Benchmark for C4H8N10O4 (P21/c)

Volume: calculated: r2SCAN+rVV10 9.3 Å³/atom | measured: 10.07 Å³/atom (296 K, diffraction)